DFT results

B2 RuAl, -1.2% uniaxial strain along [110]
functional: DFT (PBE)
calculated electronic band gap: 0.00 eV
expt.: unstrained RuAl (Pm-3m): band gap = 0 eV (metallic, no gap)

orthorhombic Ga$_3$PAsSb [Imm2], on the lattice of In3PAsSb
functional: PET-OMat-S (machine-learned potential)
remark: without LO-TO splitting
highest optical phonon frequency at Γ: 246 cm⁻¹

RuCoSn2 [P21]
functional: DFT (PBE)
maximum local spin moment: 0.950 μB

GeSi11 [Pmm2]
functional: hybrid DFT (HSE06)
calculated electronic band gap: 1.21 eV